We ran PBE+D3 on an ultrathin sheet of ordered Al0.375Ga0.625Te0.5Se0.25S0.25 (remark: doubtful) and found that its VBM depth below vacuum is 5.64 eV.

We ran GGA-PBEsol on Hg substituting for In in InBi [F-43m] (1 in 16) and found that its a is 6.693 Å, its doped-site bond distance d_avg, averaged over the 4 nearest neighbours is 2.861 Å and its relative change in mean atomic volume is -0.385 %.

When ordered Cs0.5Rb0.5Br0.5I0.5 [I4/mmm] is calculated with GGA-PBEsol, the static k value is 8.6.

We ran r²SCAN on cadmium incorporated on the gallium sublattice in ZnAlGaSe4 [I-4] (1 of 5 replaced) and found that its theoretical maximum gap around the Fermi energy is 2.453 eV and its theoretical HOMO-LUMO gap is 0.000 eV.

When ε-InSe is calculated with optB88-vdW (remark: doubtful: the gap is so narrow that the bands may be crossed or inverted), the theoretical Eg is 0.12 eV. When it is measured, the band gap is 1.31 eV (4 K, near-band-edge photoluminescence peak).

When tantalum incorporated on the niobium sublattice in NbWAl10 [P312] (1 of 4 replaced) is calculated with PET-MAD-S 1.6 (machine-learned potential), the substitution energy is 0.24 eV.

We ran LDA on an ordered ZnSe0.8Te0.2(11-20) slab [R3m] (d_slab = 6.0 Å) and found that its VBM depth below vacuum is 5.70 eV.

When SnPb3S4 [Pm-3m] is calculated with LDA, the V/N is 24.1 A^3/atom.

We ran LDA on a sheet of Mo3S4Se2 [Cm] (2 layers) (remark: doubtful) and found that its electron affinity is 4.00 eV.

When FeSbO4 [Cmmm] is calculated with GGA-PBEsol, the maximum site-projected spin moment is 3.691 μ_B.

We ran GGA-PBE on a slab cut parallel to the (100) plane of Au5Ag (film thickness ~14 Å, {111}-oriented with respect to the parent cubic axes, Zn in place of the outermost Au) and found that its mean NN distance is 2.835 Å, its vertical distance between the top and bottom atoms is 11.74 Å and its minimum distance d_min from a substitution site to any atom in the rest of the slab is 2.783 Å.

When a tetragonal TiH2(101) slab (d_slab = 10.2 Å) is calculated with r²SCAN, the average DOS within approximately ±0.2 eV of the Fermi level is 0.485 states/eV per atom.

When the (11-20) surface of TaGe2Sb [R3m] (7.3 Å film) is calculated with PET-OMat-S (machine-learned potential), the surface formation energy is 0.60 J m-2.

When ScInN2 [P3m1] is calculated with LDA (remark: doubtful), the direction-averaged hole mass mh (harmonic mean) is 0.659 mₑ.

When a sheet of LiBiBr4 [C2/m] (2 layers) is calculated with PBE+D3(BJ), the cleaving energy is 0.21 J m-2.

We ran GGA-PBE on ordered In0.5Ga0.5Sb [Cm] (remark: doubtful) and found that its Fermi-surface average of vF is 8.506 10⁵ m/s.